| Formula | Space group | Theory | Bulk modulus K [GPa] | experiment |
|---|---|---|---|---|
| cubic lutetium copper oxide (Lu$_{2}$Cu$_{2}$O$_{7}$) | Fd$\bar{3}$m, cubic | r²SCAN+U | 191 | - |
| WC-type NbN | - | r2SCAN meta-GGA | 332 | NbN (hexagonal epsilon-NbN, P63/mmc): bulk modulus 373.3 GPa (ceramic, 300 K, ultrasonic interferometry) |
| trigonal intermetallic Ti$_{3}$MoMn$_{6}$Al$_{2}$ | P3m1, trigonal | r2SCAN meta-GGA | 93 | - |
| monoclinic La$_{2}$I$_{2}$Br | C2/m, monoclinic | r²SCAN+D4 | 18 | - |
| CaCl2 | Pbcn | r2SCAN meta-GGA | 32 | - |
| tetragonal Bi$_{3}$O$_{2}$S$_{2}$Cl | I4mm, tetragonal | r²SCAN+rVV10 | 68 | - |
| Fe6Be6Al | R-3m | r2SCAN meta-GGA | 146 | - |
| tetragonal magnesium manganese telluride (MgMn$_{2}$Te$_{3}$) | I4/mmm, tetragonal | r²SCAN+rVV10 | 30 | - |